Computed values

Task: estimate the HSE06 result for trimanganese silicide (space group Fm-3m) (-1.2% uniaxial strain parallel to [001]).
Answer: density of states within about 0.2 eV of the Fermi level 0.300 states/eV per atom, spin polarisation near the Fermi level -100 % and largest spin moment on one atom 1.318 μB
In the lab, Mn3Si (Fm-3m) shows an ordered moment of 1.72 μB (for Mn, the larger of two Mn sites' moments, at a low temperature, by neutron diffraction, on a single crystal).

Task: estimate the HSE06 result for TiHf (space group Pmma).
Answer: computed band gap 0.00 eV

Task: estimate the BLYP result for V3Re5 (space group P4/mmm).
Answer: volume 14.8 Å³/atom

Q: What does r²SCAN+SOC give for MgHf2B6 (space group P6/mmm)?
A: The density of states within about 0.2 eV of the Fermi level is 0.154 states/eV per atom.